CrInO₃ (Pna2₁, #33), spins alternating (001) planes by TPSS => largest spin moment on one atom 2.748 μB [measured: CrInO3 (Pnma): ordered moment 2.5 μB (for Cr, at 1.5 K, by neutron diffraction, on a polycrystal)]